{"formula": "La3LuO6 (lanthanum lutetium oxide)", "sg": "Cm", "case": "(010) face, 5.8 Å thick film", "xc": "DFT (r2SCAN)", "remark": "doubtful: the cell's symmetry or starting geometry may have kept it from a lower structure", "computed smallest direct gap [eV]": 2.978}
{"formula": "zincblende GaN (110) surface", "sg": "F-43m", "case": "7.9 Å thick film", "measured": "bulk GaN (sphalerite, F-43m): band gap 3.27 eV", "xc": "DFT (PBEsol)", "computed smallest direct gap [eV]": 1.669}
{"formula": "ordered Ga0.5In0.5N", "sg": "R-3m", "measured": "Ga0.5In0.5N (alloy, wurtzite, P63mc): band gap 1.75 eV (film, 295 K, optical absorption)", "xc": "DFT (LDA)", "computed smallest direct gap [eV]": 0.475}
{"formula": "CdHgSTe (11-20) surface", "sg": "P3m1", "case": "4.4 Å thick film", "xc": "SCAN", "computed smallest direct gap [eV]": 2.024}
{"formula": "CaCdI4 (calcium cadmium iodide)", "sg": "P2/m", "xc": "HSEsol", "computed smallest direct gap [eV]": 3.257}
{"formula": "Au2O3 (gold oxide)", "sg": "Fdd2", "case": "(010) face, 9.6 Å thick film", "xc": "DFT (PBEsol)", "computed smallest direct gap [eV]": 0.252}
{"formula": "scotlandite (PbSO3)", "xc": "RPBE", "computed smallest direct gap [eV]": 3.424}
{"formula": "monoclinic Ga2O3 (100) surface", "case": "11.9 Å thick film", "measured": "bulk Ga2O3 (β, C2/m): smallest direct gap 4.9 eV (ARPES)", "xc": "RPBE", "computed smallest direct gap [eV]": 2.331}
{"formula": "PtHfS2Se2 (110) surface", "sg": "Imm2", "case": "5.3 Å thick film", "xc": "RPBE", "computed smallest direct gap [eV]": 0.335}
{"formula": "ZnCd3Se4", "sg": "I-42m", "xc": "HSE06@PBE", "computed smallest direct gap [eV]": 1.397}
{"formula": "wurtzite MgTe (10-10) surface", "case": "4.0 Å thick film", "measured": "bulk MgTe (β, wurtzite, P63mc): band gap 3.49 eV (direct)", "xc": "DFT (LDA)", "computed smallest direct gap [eV]": 2.848}
{"formula": "HfSnO4 (hafnium tin oxide)", "sg": "P21/m", "case": "(010) face, 5.2 Å thick film", "xc": "PBE0@PBE", "computed smallest direct gap [eV]": 3.940}
{"formula": "GeP", "sg": "C2/m", "case": "sheet, 2 layers", "measured": "bulk GeP (C2/m): band gap 0.9 eV", "xc": "DFT (LDA)", "computed smallest direct gap [eV]": 1.013}
{"formula": "CsCl-type CsI", "sg": "Pm-3m", "measured": "band gap 6.4 eV (B2 (CsCl type), at zero pressure)", "xc": "PBE+D3(BJ)", "computed smallest direct gap [eV]": 3.769}
{"formula": "alpha-quartz SiO2 (0001) surface", "case": "9.1 Å thick film", "measured": "bulk SiO2 (P42/mnm): optical gap 8.75 eV (single crystal, 290 K, optical absorption threshold)", "xc": "HSE06@PBE", "computed smallest direct gap [eV]": 5.600}
{"formula": "2H-GaP (11-20) surface", "case": "9.6 Å thick film", "measured": "GaP (P63mc): band gap 2.19 eV (nanostructure, film, 10 K, photoluminescence excitation)", "xc": "PBE+D3(BJ)", "computed smallest direct gap [eV]": 1.874}
{"formula": "rutile SnO2", "measured": "band gap 3.8 eV (rutile, powder, UV-vis-NIR diffuse reflectance)", "xc": "revTPSS", "computed smallest direct gap [eV]": 1.157}
{"formula": "LiSbSe2 (010) surface", "sg": "P21/m", "case": "11.5 Å thick film", "xc": "HSE06@PBE", "computed smallest direct gap [eV]": 0.897}
{"formula": "ScInN2", "sg": "P4/mmm", "case": "(110) surface, 11.3 Å film", "xc": "hybrid DFT (HSE06)", "computed smallest direct gap [eV]": 1.776}
{"formula": "BiBr3 (bismuth bromide)", "sg": "C2/m", "case": "two-dimensional (2D) nanosheet, 2 monolayers", "xc": "PBE+D4", "computed smallest direct gap [eV]": 2.869}
{"formula": "TiO2-II (100) surface", "sg": "Pbcn", "case": "9.1 Å thick film", "measured": "bulk TiO2 (anatase, I41/amd): smallest direct gap 3.5 eV", "xc": "DFT (r2SCAN)", "computed smallest direct gap [eV]": 2.827}
{"formula": "hexagonal GeO2 (0001) surface", "case": "7.7 Å thick film", "measured": "bulk GeO2 (hexagonal, quartz type, P3121): band gap 6.6 eV", "xc": "optB88-vdW", "computed smallest direct gap [eV]": 2.631}
{"formula": "hexagonal Na3Sb", "sg": "P63/mmc", "measured": "band gap 1.1 eV (hexagonal, n-type photocathode)", "xc": "SCAN", "computed smallest direct gap [eV]": 0.926}
{"formula": "tetragonal YOCl", "sg": "P4/nmm", "case": "(100) surface, 7.8 Å film", "xc": "DFT (PBE)", "computed smallest direct gap [eV]": 4.726}
{"formula": "ZnMgSSe (11-20) surface", "sg": "R3m", "case": "10.0 Å thick film", "xc": "DFT (PBEsol)", "computed smallest direct gap [eV]": 2.279}
{"formula": "BiBaO2Cl", "sg": "Cmcm", "measured": "band gap 3.71 eV (powder, UV-vis diffuse reflectance)", "xc": "r2SCANh", "computed smallest direct gap [eV]": 4.532}
{"formula": "Sb4S3Te3", "sg": "Cm", "xc": "HSE06@PBE", "computed smallest direct gap [eV]": 0.542}
{"formula": "Li2ClF", "sg": "P4/mmm", "case": "(110) surface, 11.8 Å film", "xc": "HSE06+D3(BJ)", "computed smallest direct gap [eV]": 7.679}
{"formula": "wurtzite HgSe", "sg": "P63mc", "case": "(10-10) surface, 7.5 Å film", "measured": "bulk HgSe (F-43m): band gap 0.0 eV (zero-gap material)", "xc": "DFT (PBEsol)", "computed smallest direct gap [eV]": 0.541}
{"formula": "ordered Sn0.25Si0.75", "sg": "R3m", "xc": "DFT (r2SCAN)", "computed smallest direct gap [eV]": 0.540}
{"formula": "YSc4N5 (yttrium scandium nitride)", "sg": "C2/m", "case": "(100) face, 18.8 Å thick film", "xc": "DFT (LDA)", "computed smallest direct gap [eV]": 0.271}
{"formula": "Ga3P2As (11-20) surface", "sg": "P3m1", "case": "3.9 Å thick film", "xc": "HSE06@PBE", "computed smallest direct gap [eV]": 2.679}